| Crystal | Symmetry | Theory | Average volume per atom [Å^3/atom] | experiment |
|---|---|---|---|---|
| RhPb intermetallic | P6/mmm | r2SCAN0 | 20.4 | volume = 20.61 Å³/atom (diffraction) |
| Tl2Te (dithallium telluride) | C2/c | PBE0 | 35.2 | volume = 32.68 Å³/atom (293 K, diffraction) |
| mullite-type AlBO4Pb | - | vdW-DF3-opt2 | 11.5 | volume = 11.33 Å³/atom (diffraction) |
| Pd | Fm-3m | MS2 | 14.7 | volume = 14.75 Å³/atom (diffraction) |